Calculated properties

Calculations on a sulfur monovacancy (VS) in spinel CdLu2S4 with the study of a defect (r2SCAN+rVV10, against HSE06's band edges) yield a defect's formation energy in mid-gap, under the growth that favours it of 1.25 eV.
With r2SCAN, we obtain for Ca3Fe2Re2O12 (space group P1) a volume of 11.7 Å³ per atom.
Calculations on Mg2In6Sn (space group P-1) with r2SCAN+rVV10 yield an elongation of the equilibrium shape of 1.07, a flatness of the equilibrium shape of 1.036, a share of the equilibrium shape on its main form of face of 20 %, a mean surface energy of the equilibrium shape of 0.59 J/m², a formation energy of a 5 nm particle of 0.069 eV per atom and a sphericity of the equilibrium shape of 0.93.
Calculations on the (104) surface of Ni6O7 (space group P-1) with r2SCAN yield an adsorption energy of COOH by r2SCAN of -0.59 eV, an adsorption energy of HCOO by r2SCAN of -0.93 eV and an adsorption energy of COOH less that of HCOO by r2SCAN of 0.34 eV.
With HSE06, we obtain for Ca2Ta2O7 (space group Fd-3m) a complexity factor of the electrons in HSE06 of 1.8, an electron mass in HSE06, in the lightest direction of 0.91 mₑ, an electron mass in HSE06, in the heaviest direction of 0.91 mₑ, a least vertical distance from the electrons' band to the next, near its edge, in HSE06 of 0.00 eV, an assured complexity factor of the electrons in HSE06 of 1.8 and an assured density-of-states mass of the electrons in HSE06 of 1.33 mₑ.
With r2SCAN, we obtain for the (11-20) surface of MoNiP8 (space group P-31c) (no spin) a surface energy of 1.12 J/m².
With r2SCAN, we obtain for monoclinic FeCa2N2 (space group C2/m) a magnetisation of 0.00 T and a lead of parallel spins over the best other order of -343 meV per magnetic atom.
With r2SCAN, we obtain for the (01-15) surface of GaAlAsP (space group R3m) (remark: may be polar) a surface energy of 1.11 J/m².
With r2SCAN, we obtain for D019 PtCo3 (space group P6_3/mmc) an elongation of the equilibrium shape of 1.02, a flatness of the equilibrium shape of 1, a share of the equilibrium shape on its main form of face of 40 %, a mean surface energy of the equilibrium shape of 2.225 J/m², a formation energy of a 5 nm particle of 0.093 eV per atom and a sphericity of the equilibrium shape of 0.95.
Calculations on monoclinic Ta16MgSr7O48 (space group Cm) with r2SCANh yield a net magnetic moment of 0.00 μB per atom.
With r2SCAN+rVV10, we obtain for monoclinic NaSbF4 (sodium tetrafluoroantimonate(III)) (space group P2_1/c) a volume of 14.7 Å³ per atom. As measured, it has a volume of 15.83 Å³/atom (diffraction).
Calculations on monoclinic Pd4Ni3 (space group C2/m) with r2SCAN (remark: 74% if the elements aren't told apart) yield a share of the equilibrium shape on its main form of face of 38 %.
With r2SCAN+rVV10, we obtain for interstitial copper (Cu_{i}) in cubic BeCd3Se4 (space group P-43m) (remark: may include the filling of a band) a binding energy of one added Cu atom of -2.18 eV.
Calculations on stannite ZnCu2SiTe4 with HSE06 yield a theoretical band gap of 1.04 eV. As measured, it has a band gap of 1.47 eV (stannite, 300 K, direct).
With r2SCAN, we obtain for Li3Ga7 (space group R-3m) a net magnetic moment of 0.00 μB per atom.
Calculations on Li5BrCl4 (space group R-3m) with r2SCAN yield a formation energy of -2.00 eV per atom.